DFT results

Within HISS, CdLa₂MnO₆ [R3̄] is found to have a computed band gap of 3.98 eV.
Within HISS, MoRu₃Ni₂ [Amm2] (+2% uniaxial strain along [100], other dimensions held) is found to have a computed band gap of 0.00 eV.
Sc₆Bi₂SbTe₃ [C2/m] was studied in HSE06, where its computed band gap equals 0.00 eV.
ordered TlBr₀.₈I₀.₂ [C2/m] (-1.5% biaxial strain in the (001) plane) was studied in GW (G0W0 from PBEsol), where its computed band gap equals 2.83 eV.
Within mBEEF, W₃TaS₂Se₄Te₂ [P3m1] (P3m1 order with 4% unlike pairs) is found to have a computed band gap of 0.00 eV.
Within r2SCAN, Ga₃Al₃N₄P₂ [P3m1] (-3% uniaxial strain along [11-20]) is found to have a computed band gap of 0.00 eV.
MgZnBiSbN₄ [Pc] (+2% biaxial strain in the (001) plane, other dimensions held) was studied in r2SCAN+rVV10, where its computed band gap equals 1.19 eV.
In2Al4As5P [P3m1] was studied in GW (G0W0 from HSE06), where its computed band gap equals 1.90 eV.
CdClI [C2/m] was studied in DSH, where its computed band gap equals 4.37 eV.
Within HSE06, CsMg₄SbAs₂ [P4/mmm] (+2% biaxial strain in the (100) plane, other dimensions held) is found to have a computed band gap of 1.53 eV.
Within rVV10, VPt3Se4Te4 [P3m1] (no spin) is found to have a computed band gap of 0.00 eV.
Within PBEsol+DMFT, BaTiP₂ [R3̄m] is found to have a computed band gap of 0.00 eV.
Within HSEsol, CsZnAlP2 [C2/m] is found to have a computed band gap of 2.00 eV.
Within SCAN+rVV10, MgCd2Zn2O5 [I-4m2] (-0.8% biaxial strain in the (001) plane) is found to have a computed band gap of 0.71 eV.
LaIrSbO₆ [P312] was studied in vdW-DF2, where its computed band gap equals 0.00 eV.
BiAs₂InSe₂Te₄ [Pm] (-3% biaxial strain in the (001) plane) was studied in sX-LDA (remark: doubtful: the gap is so narrow that the bands may be crossed or inverted), where its computed band gap equals 0.13 eV.
CaAu₄In₂ [I4/mmm] (-1% biaxial strain in the (100) plane) was studied in M06-SX, where its computed band gap equals 0.00 eV.
Al₆PAs₅ [R3] was studied in HSE06, where its computed band gap equals 2.45 eV.
Within HSE03, Ti₂Co [I4/mmm] (+2.4% uniaxial strain along [110]) is found to have a computed band gap of 0.00 eV. In experiments on unstrained Ti2Co (Fd-3m), the band gap is 0 eV (a metal, no gap).
Within rVV10, LaAu₆Si₂ [P4/mmm] (+1.6% biaxial strain in the (001) plane) is found to have a computed band gap of 0.00 eV.
Within PBEsol, AgAuN2O6 [P2] (at 8 GPa) is found to have a computed band gap of 1.02 eV.
Within mBJ, IrAsTe [Pca2₁] (-2.25% uniaxial strain along [010], other dimensions held) is found to have a computed band gap of 0.97 eV.
Within SOGGA, HfZr₂CoNi₂Al₃ [Amm2] (+2% biaxial strain in the (001) plane) is found to have a computed band gap of 0.00 eV.
Mg₃HfAu₄ [P4/mmm] was studied in r2SCAN, where its computed band gap equals 0.00 eV.